Cd2GeAs4 (Pnma): calculated and measured properties

### Volume
| source | value | notes |
|---|---|---|
| r2SCAN meta-GGA | 24.77 Å³/atom | calculated |
| r2SCAN+rVV10 | 24.3 Å³/atom | calculated |
| expt. | 24.12 Å³/atom | diffraction |